Calculated properties

| formula | space group | case | method | result | observed |
|---|---|---|---|---|---|
| TiNbCoRu | Imma | - | r2SCAN meta-GGA | mean density of states in a window of roughly ±0.4 eV centred on EF 0.490 states/eV per atom; degree of spin polarisation around EF 42.63 %; largest on-site spin moment 1.693 μB | - |
| CsRbO2 (cesium rubidium oxide) | Imm2, no. 44 | neutral O_i center, 32-atom cell | DFT (PBEsol) | largest displacement of a host atom 0.823 Å | - |
| B2 TiZn | - | neutral V_Ti center, 32-atom cell, Zn-rich | MACE-MPA-0 (machine-learned potential) | formation energy E_f 1.25 eV | - |
| rocksalt BaTe | Fm-3m, no. 225 | - | DFT-LDA | average volume per atom 40.6 A^3/atom | volume 42.62 Å³/atom (diffraction) |
| Zr | - | (10-10) surface slab, about 11 Å thick, with Ta for the outermost Zr | DFT (PBE) | work function Φ 4.05 eV | - |
| Al3 As1 P2 | Pmn2_1, no. 31 | (100) surface, 9.9 Å film | HSE06@PBE | E_vac − E_VBM 6.04 eV | - |
| orthorhombic ZnGeN2 | - | (100) surface, 5.5 Å film | DFT (PBE) | ⟨dNN⟩ 1.828 Å; slab thickness d between the centres of the outermost atoms 3.945 Å; shortest interatomic distance 1.792 Å | - |
| Ba2ZrTiO6 (barium zirconium titanium oxide) | P4mm, no. 99 | F_O center (next to 1 Ti), 1 in 24 | SevenNet-l3i5 (machine-learned potential) | ΔE_sub -0.91 eV | - |